LaScAl₂O₆ in P-3m1, +1% biaxial strain in the (10-10) plane, other dimensions held | PBE0 | computed smallest direct gap: 6.060 eV
silver indium telluride (AgInTe₂) in P-4m2, at 1 GPa | PET-MAD-S 1.6 (machine-learned potential) | lowest optical phonon at the zone centre (negative if imaginary): 29.59 cm⁻¹
Pt8Bi2Te in P4/mmm | GGA-PBEsol | volume: 18.1 Å³ per atom
CdMn₂ZnTe₄ in Cm | MACE-MPA-0 (machine-learned potential) (remark: without LO-TO splitting) | top optical phonon: 177 cm⁻¹
beta-sodium hydrogen sulfate | SCAN | computed band gap: 6.43 eV
L12 Pt₃Zn in Pm-3m | AM05 (remark: without LO-TO splitting) | top optical phonon: 206 cm⁻¹
TiNi₂Ag in Fm-3m | GGA-PBEsol | density of states within about 0.2 eV of the Fermi level: 0.938 states/eV per atom | mean Fermi velocity: 3.396 10⁵ m/s
Fe4Ni in Fmmm, -1.5% biaxial strain in the (001) plane | EAM (force field) | volume: 11.2 Å³ per atom
VNiGeSi in Pm | SevenNet-0 (machine-learned potential) | energy of formation: -0.34 eV per atom
InBiGaAlSb₄ in Aem2 | LDA (remark: doubtful: it includes the strain energy of another functional's geometry) | energy relative to the I-4 order: -0.483 meV/atom
AlInCu₂ in P2/m | GGA-PBE (remark: without LO-TO splitting) | top optical phonon: 289 cm⁻¹
Ga4C in P-43m, at 4 GPa | r²SCAN | density of states within about 0.2 eV of the Fermi level: 0.301 states/eV per atom
WRu₂Co in P4/mmm | GGA-PBE (remark: without LO-TO splitting) | top optical phonon: 207 cm⁻¹
RbOs₂S₆ in Fd-3m | MACE-MPA-0 (machine-learned potential) | volume: 23.5 Å³ per atom
HfCrN2 in P-3m1 | r²SCAN | volume: 10.6 Å³ per atom
GaAl₂InO₆ in R3, +2.25% shear strain between [1-100] and [0001] | GLLB-SC (remark: doubtful: the differences between the cells may be largely numerical noise or rounding) | mean electron mass: 0.35 electron masses
Zn₅HgTe₆ in P3m1 | LDA | mean electron mass: 0.06 electron masses
Ca3Ga in Fm-3m | r²SCAN | lattice constant a: 7.856 Å | density: 2.602 g/cm³ | mean distance to the nearest neighbour: 3.402 Å | shortest distance from Ca to its first shell of neighbours: 3.402 Å | longest distance from Ca to its first shell of neighbours: 3.402 Å
Fe₂PtNi in Cmmm | MACE-MPA-0 (machine-learned potential) | lowest optical phonon at the zone centre (negative if imaginary): 99.63 cm⁻¹
Heusler FeCo₂In in Fm-3m, at 3 GPa | GGA-PBEsol | lattice constant a: 5.852 Å | density: 9.562 g/cm³ | mean distance to the nearest neighbour: 2.534 Å | shortest distance from In to its first shell of neighbours: 2.534 Å | longest distance from In to its first shell of neighbours: 2.534 Å | change in volume: -1.545 % [experiment: FeCo2In (Fm-3m) at ambient pressure: a = 5.716 Å (diffraction)]
ZnSiN2 in P3m1 | LDA | hole mass (harmonic mean over directions): 0.792 m_e | shear modulus (Hill average): 100.9 GPa | Young's modulus (Hill average): 258.1 GPa | elastic constant C11: 335.2 GPa | elastic constant C12: 128.8 GPa
GaAl2AsSb2 in Cm | LDA | longitudinal speed of sound in a polycrystal: 4.831 km/s | transverse speed of sound in a polycrystal: 2.770 km/s | elastic Debye temperature: 308.9 K
hexagonal lithium antimonide in P6₃/mmc, at 3 GPa | GGA-PBEsol | lattice constant a: 4.520 Å | lattice constant c: 7.997 Å | density: 3.346 g/cm³ | mean distance to the nearest neighbour: 2.597 Å | shortest distance from Li to its first shell of neighbours: 2.585 Å | longest distance from Li to its first shell of neighbours: 2.968 Å [experiment: Li3Sb (α, P63/mmc) at ambient pressure: density 2.98 g/cm³ (X-ray density); Li3Sb (α, hexagonal, P63/mmc) at ambient pressure: a = 4.701 Å]
3C-silicon carbide | GGA-PBEsol | energy relative to the P3m1 structure: -224.6 meV/atom